{"formula": "Co2Al2Ge", "sg": "No. 164", "xc": "HSE12", "average volume per atom [A^3/atom]": 13}
{"formula": "RuPd5", "sg": "P-62m", "xc": "DFT-LDA", "remark": "doubtful: it includes the strain energy of another functional's geometry", "formation energy from the elements [eV/atom]": 0.2}
{"formula": "Ga2AlBAs4", "sg": "No. 160", "xc": "GFN1-xTB (tight binding)", "Voigt–Reuss–Hill shear modulus [GPa]": 31.91, "Hill-averaged Young's modulus [GPa]": 83.90, "C11 [GPa]": 117.2, "C12 [GPa]": 57.59, "C13 [GPa]": 44.84, "C33 [GPa]": 151.0}
{"formula": "InBiSe", "sg": "No. 11", "xc": "rVV10", "average electron effective mass [mₑ]": 0.15}
{"formula": "NaAgF2", "sg": "P21/m", "case": "+2% uniaxial strain along [100]", "xc": "PBEsol+D3(BJ)+SOC", "calculated band gap E_g [eV]": 0.7}
{"formula": "scheelite-type CaMoO4", "sg": "I41/a", "xc": "DD-RSH-CAM", "calculated band gap E_g [eV]": 6.5, "measured": "band gap 3.79 eV (tetragonal scheelite, powder, UV-vis diffuse reflectance)"}
{"formula": "Nb3VW2", "sg": "No. 156", "xc": "PET-MAD-S 1.6 (machine-learned potential)", "Voigt–Reuss–Hill shear modulus [GPa]": 43.94, "Hill-averaged Young's modulus [GPa]": 120.8, "Γ-point frequency of the computational cell's topmost phonon branch [cm^-1]": 227.5, "enthalpy of mixing ΔH_mix from the P-3m1 end members V2W and Nb2W [meV/atom]": 20.27, "ν_VRH": 0.374, "longitudinal sound velocity v_l (polycrystalline) [km/s]": 4.340}
{"formula": "PbMgSSe", "sg": "No. 160", "xc": "PET-MAD-S 1.6 (machine-learned potential)", "formation energy from the elements [eV/atom]": -1.1}
{"formula": "ZrTi2TaGe2", "sg": "P4mm", "xc": "DFT (r2SCAN)", "average volume per atom [A^3/atom]": 17}
{"formula": "Ti3Ag", "sg": "No. 123", "xc": "DFT (r2SCAN)", "average volume per atom [A^3/atom]": 17, "measured": "volume 17.31 Å³/atom (diffraction)"}
{"formula": "Rb3AgI4", "sg": "No. 65", "case": "on the lattice of Rb3InI4", "xc": "DFT (r2SCAN)", "mean nearest-neighbour distance [Å]": 3.335, "average nearest-neighbor distance at the 6-coordinate Ag site [Å]": 3.381}
{"formula": "MgZn7S2O6", "sg": "No. 156", "xc": "DFT (PBEsol)", "remark": "doubtful", "static k value": 10}
{"formula": "RbKSb2F8", "sg": "No. 5", "xc": "DFT (r2SCAN)", "formation energy from the elements [eV/atom]": -2.7}
{"formula": "GaB4As3PSb", "sg": "P1", "xc": "DFT (PBEsol)", "formation energy from the elements [eV/atom]": 0.0}
{"formula": "SrAuP", "sg": "No. 187", "xc": "hybrid DFT (HSE06)", "C13 [GPa]": 30.29, "C33 [GPa]": 100.6, "C44 [GPa]": 29.52, "ν_VRH": 0.267, "longitudinal sound velocity v_l (polycrystalline) [km/s]": 3.998, "polycrystalline shear wave velocity [km/s]": 2.255}
{"formula": "K4H3F", "sg": "No. 139", "case": "at 1.5 GPa", "xc": "WC", "average volume per atom [A^3/atom]": 19}
{"formula": "Ca2Cu2In", "sg": "No. 71", "xc": "PET-MAD-S 1.6 (machine-learned potential)", "formation energy from the elements [eV/atom]": -0.3}
{"formula": "ordered Cd0.5Hg0.5S", "sg": "No. 8", "xc": "DFT-LDA", "remark": "doubtful: the gap is so narrow that the bands may be crossed or inverted", "calculated band gap E_g [eV]": 0.1}
{"formula": "CsRbK2I4", "sg": "No. 10", "case": "at 1 GPa", "xc": "DFT (r2SCAN)", "remark": "without LO-TO splitting", "highest Γ-point phonon frequency [cm^-1]": 128}
{"formula": "LaCo", "sg": "No. 166", "xc": "optB88-vdW", "calculated band gap E_g [eV]": 0.0}
{"formula": "Ba2CrSbO6", "sg": "No. 12", "case": "on the lattice of Sr2CrSbO6", "xc": "DFT (r2SCAN)", "calculated band gap E_g [eV]": 1.2}
{"formula": "MnCo2Pd", "sg": "P4mm", "case": "at 6 GPa", "xc": "DFT (r2SCAN)", "calculated band gap E_g [eV]": 0.0}
{"formula": "BaAu2Ga2", "sg": "No. 139", "case": "+0.75% uniaxial strain along [001]", "xc": "DFT (r2SCAN)", "average volume per atom [A^3/atom]": 23}
{"formula": "MgHg2Zn3Te6", "sg": "No. 156", "xc": "DFT (PBEsol)", "C13 [GPa]": 27.55, "C33 [GPa]": 83.37, "C44 [GPa]": 13.44, "ν_VRH": 0.332, "longitudinal sound velocity v_l (polycrystalline) [km/s]": 3.259, "polycrystalline shear wave velocity [km/s]": 1.635}
{"formula": "Cd2Sn2AsSb3", "sg": "No. 5", "xc": "PBEsol+D3(BJ)", "remark": "doubtful: it includes the strain energy of another functional's geometry", "formation energy from the elements [eV/atom]": 0.1}
{"formula": "NbWV2Si4", "sg": "Pmm2", "case": "on the lattice of NbWTi2Si4", "xc": "hybrid DFT (HSE06)", "calculated band gap E_g [eV]": 0.0}
{"formula": "Mn4ZnAl", "sg": "No. 65", "xc": "PET-OMat-S (machine-learned potential)", "formation energy from the elements [eV/atom]": -0.1}
{"formula": "Rb2MgGeTe4", "sg": "No. 121", "case": "+1.6% biaxial strain in the (100) plane", "xc": "DFT (PBEsol)", "remark": "without LO-TO splitting", "highest Γ-point phonon frequency [cm^-1]": 254}
{"formula": "Ca4Fe", "sg": "No. 221", "case": "on the lattice of Ca4Pt", "xc": "hybrid DFT (HSE06)", "DOS within ~0.2 eV of E_F [states/eV per atom]": 0.571, "electron spin polarization in an energy window around E_F [%]": -4.12, "largest on-site spin moment [μ_B]": 3.004}
{"formula": "InAl5AsSb5", "sg": "No. 156", "xc": "DFT (PBEsol)", "average volume per atom [A^3/atom]": 29}
{"formula": "KMgBi", "sg": "No. 129", "case": "at 2 GPa", "xc": "GLLB-SC", "calculated band gap E_g [eV]": 1.9, "measured": "KMgBi (P4/nmm) at ambient pressure: band gap 0.02 eV (single crystal, 5.2 K, scanning tunnelling spectroscopy)"}
{"formula": "Li2Ga2SeTe3", "sg": "No. 5", "xc": "DFT (PBEsol)", "remark": "without LO-TO splitting", "highest Γ-point phonon frequency [cm^-1]": 345}